Calculated properties

* Fr<sub>2</sub>MgSeS in Ima2, No. 46: hybrid DFT (HSE06) atomic volume 37 Å3/atom
* Sr<sub>4</sub>Mg<sub>3</sub>Ag in P4/mmm, No. 123: DFT-PBEsol atomic volume 33 Å3/atom
* CsKI<sub>2</sub>O<sub>6</sub> in Pm, No. 6: DFT-PBEsol atomic volume 18 Å3/atom
* BaMg<sub>5</sub>Pt<sub>2</sub> in Immm, No. 71: DFT-PBEsol atomic volume 23 Å3/atom
* NbGa in I4<sub>1</sub>/amd, No. 141: PET-OMat-S (machine-learned potential) atomic volume 17 Å3/atom
* AlB<sub>2</sub>P<sub>2</sub>As in I-4m2, No. 119: PET-OMAD-S+D3(BJ) (machine-learned potential) atomic volume 15 Å3/atom
* NaAlSi in P4/nmm, No. 129: DFT (r2SCAN) atomic volume 21 Å3/atom [measured: volume 21.03 Å³/atom (diffraction)]
* ScSb<sub>3</sub>Se<sub>4</sub>Te<sub>2</sub> in Cm, No. 8: PET-OMat-S+D3(BJ) (machine-learned potential) atomic volume 27 Å3/atom
* La<sub>2</sub>NSeF in C2/m, No. 12: DFT-PBEsol atomic volume 21 Å3/atom
* Cd₃ZnMg₂SeSTe₄ in No. 8: DFT (r2SCAN) atomic volume 30 Å3/atom
* TiGeO4 in C2/m: MACE-MPA-0 (machine-learned potential) atomic volume 11 Å3/atom
* Sn<sub>2</sub>ReWS<sub>6</sub>Se<sub>2</sub> in Cm, No. 8: BEEF-vdW atomic volume 24 Å3/atom
* Sr<sub>2</sub>Pt<sub>4</sub>Si<sub>3</sub> in I-4m2, No. 119: PET-OMAD-S (machine-learned potential) atomic volume 19 Å3/atom
* ZrSn<sub>3</sub>S<sub>7</sub>Se in Pm, No. 6: rVV10 atomic volume 24 Å3/atom
* Hf<sub>3</sub>Si in I-4, No. 82: DFT-PBEsol atomic volume 19 Å3/atom
* SnPt<sub>3</sub>S<sub>8</sub> in P2/m, No. 10: r2SCAN+D3(BJ) atomic volume 20 Å3/atom